Simulation summary

Within rVV10, GeBi2Sb2Te7 (P3m1) is found to have a formation enthalpy of -0.16 eV/atom.
MoTiCN (Pm) (keeping the CrTiCN lattice) was studied in DFT (PBEsol), where its electronic density of states near the Fermi level (within about 0.4 eV) equals 0.321 states/eV per atom.
Within DFT (PBE), Ge2SSe (R-3m) is found to have an average volume per atom of 21.4 Å³/atom.
indium nitride (ε_biax = +1% in the (11-20) plane, all other strains zero) was studied in PW91, where its min. optical phonon freq. at Γ (imag. as negative) equals 79.56 cm-1.
ZrVTa2Si2 (Amm2) (pressure: 6 GPa) was studied in r2SCAN meta-GGA, where its cell length a equals 4.406 Å, its lattice parameter b equals 3.513 Å, its c equals 12.21 Å, its crystallographic density D_x equals 9.847 g/cc, its mean NN distance equals 2.563 Å and its V-site bond length averaged over the 12 nearest neighbours equals 2.845 Å.
Within r2SCAN meta-GGA, V5B2Si T2 phase (uniaxial strain ε = +2% along [001]) is found to have a cell length a of 5.736 Å, a c of 10.92 Å, a crystallographic density D_x of 5.627 g/cc, a mean NN distance of 2.179 Å, a min. V–1NN distance of 2.233 Å and a first-shell V bond distance (max.) of 2.730 Å. Measurements on unstrained V5B2Si (I4/mcm) find a = 5.81, c = 10.79 Å (diffraction).
molybdenum mononitride (P63mc) (initially wurtzite) was studied in PW91 (remark: doubtful: it includes the strain energy of another functional's geometry), where its formation enthalpy equals -0.21 eV/atom. Experiment gives MoN (phase not stated) a formation enthalpy of -17 kcal/mol, or -0.369 eV/atom.
Within RPBE, alpha-germanium telluride (pressure: 6 GPa) is found to have a min. optical phonon freq. at Γ (imag. as negative) of 76.77 cm-1.